DFT results

crystal	symmetry	theory	calculated bandgap energy [eV]	experimental value
beryllium silicate	R-3, No. 148	hybrid DFT (HSE06)	7.89	band gap 8.5 eV (single crystal, 300 K, estimate from VUV reflection and luminescence excitation spectra)